First-principles data

Formula & Space group & Case & experiment & Functional & Remark & Result \\
\hline
monoclinic CuMnO2 & - & - & a = 5.592, b = 2.883, c = 5.892 Å (on the paper's own axes) & vdW-DF-cx & - & lattice constant a 5.512 Å; lattice constant b 2.854 Å; lattice constant c 5.885 Å; cell angle β 103.29 degrees \\
chalcopyrite-type ZnSnP2 & - & - & a = 5.652, c = 11.305 Å (chalcopyrite, 298 K) & SCAN & - & lattice constant a 5.636 Å; lattice constant c 11.296 Å \\
B2 GdRh & - & - & GdRh (phase not stated): saturation moment per atom 3.3 μB (4.2 K) & RPBE & - & net magnetic moment 3.51 μB/atom \\
orthorhombic LaFeO3 & Pnma & - & formation enthalpy -1351 kJ/mol, or -2.801 eV/atom (compiled experimental thermochemistry) & HSEsol & - & formation energy -2.81 eV/atom \\
Nb2CAs MAX phase & - & - & - & revPBE & the same as without the splitting, since it is a metal in revPBE & highest phonon at Γ with LO-TO splitting 592 cm⁻¹ \\
perovskite YTiO3 & - & - & band gap 1.0 eV (perovskite, Mott insulator) & DFT-HSE06 & - & calculated least direct gap 2.18 eV \\
In2Te3 & Imm2 & on the r2SCAN+rVV10 structure & - & DFT-r2SCAN & - & electronic permittivity 9.21 \\
BaSn2S5 & Pccn & - & - & vdW-DF3-opt2 & - & formation energy -0.93 eV/atom \\
alpha-TeO2 & - & structure from r2SCAN relaxation & band gap 3.69 eV (powder, 295 K, diffuse reflectance) & DFT-HSE06 & - & calculated band gap 4.16 eV \\
thio-LISICON Li4GeS4 & - & structure from r2SCAN relaxation & band gap 4.13 eV (orthorhombic) & DFT-HSE06 & - & calculated band gap 3.66 eV \\
L12 LaPd3 & - & - & a = 4.234 Å (diffraction) & vdW-DF3-opt2 & - & lattice constant a 4.188 Å \\
layered LiCoO2 & R-3m & - & formation enthalpy -678.1 kJ/mol (powder, 298 K, high-temperature oxide melt drop solution calorimetry) & rVV10 & - & formation energy -1.68 eV/atom \\
spinel CoCr2O4 & - & - & band gap 2.5 eV (single crystal, 10 K, optical conductivity onset from reflectivity) & r2SCAN+U & - & calculated least direct gap 2.67 eV \\
beta-Ga2Se3 & - & - & volume 24.56 Å³/atom (diffraction) & BLYP & - & volume 28.4 Å³/atom \\
BaTiSi3O9 & P-6c2 & - & volume 13.31 Å³/atom (diffraction) & DFT-HSE06 & - & volume 13.4 Å³/atom \\
YGa2 & P6/mmm & - & formation enthalpy -204 kJ/mol (give or take 0.024, by direct synthesis calorimetry) & PBE0 & - & formation energy -0.75 eV/atom \\
LiGaO2 & Pna21 & - & electronic permittivity 2.93 (along b, by spectroscopic ellipsometry) & B3LYP & - & electronic permittivity 2.99 \\
Nb3Br8 & R-3m & - & - & DFT-HSE06 & - & formation energy -1.11 eV/atom \\
Na3WO4Cl & P4/nmm & - & - & rVV10 & - & formation energy -2.25 eV/atom \\
Bi2Mo2O9 & P21/c & - & - & r2SCAN, harmonic & - & highest phonon at Γ with LO-TO splitting 925 cm⁻¹ \\
β-K2SO4 & - & - & formation enthalpy -1434 kJ/mol (298 K) & r2SCAN+D3 & - & formation energy -2.10 eV/atom \\
α-SrAl2O4 & - & - & - & DFT-r2SCAN & - & cohesive energy 6.23 eV per atom \\
RhAs3 & Im-3 & - & volume 18.86 Å³/atom (diffraction) & vdW-DF-cx & - & volume 19.0 Å³/atom \\
Co2MnSn & Fm-3m & - & ordered moment 0.75 μB (L2_1, for Co), ordered moment 3.6 μB (L2_1, for Mn) & revPBE & - & spin moment of Co 0.99 μB; spin moment of Mn 3.21 μB \\
NaCl-type RbI & - & - & volume 49.47 Å³/atom (diffraction) & PBEsol, at 300 K with vibrations, on the crystal relaxed again in that & - & volume 50.4 Å³/atom \\
delafossite AgInO2 & R-3m & structure from r2SCAN relaxation & smallest direct gap 3.0 eV (3-layer polytype, powder, diffuse reflectance) & DD-RSH-CAM with spin-orbit coupling & - & calculated least direct gap 3.31 eV \\
lacunar spinel AlV4S8 & F-43m & - & - & LAK & - & volume 18.9 Å³/atom \\
TlInP2Se6 & P-1 & on the r2SCAN+rVV10 structure & - & DD-RSH-CAM with spin-orbit coupling & - & calculated band gap 2.41 eV \\
MAX-phase V2GeC & - & - & - & SCAN & - & volume 11.6 Å³/atom \\
B27 FeB & - & - & formation enthalpy -71.1 kJ/mol (orthorhombic, 298.15 K) & DFT-r2SCAN & - & formation energy -0.25 eV/atom \\
zinc-blende BeSe & F-43m & on the r2SCAN structure & band gap 4.2 eV & r2SCAN0 & - & calculated band gap 4.46 eV \\
half-Heusler ErPdBi & - & - & a = 6.595 Å (300 K, powder X-ray diffraction) & revTPSS & - & lattice constant a 6.599 Å \\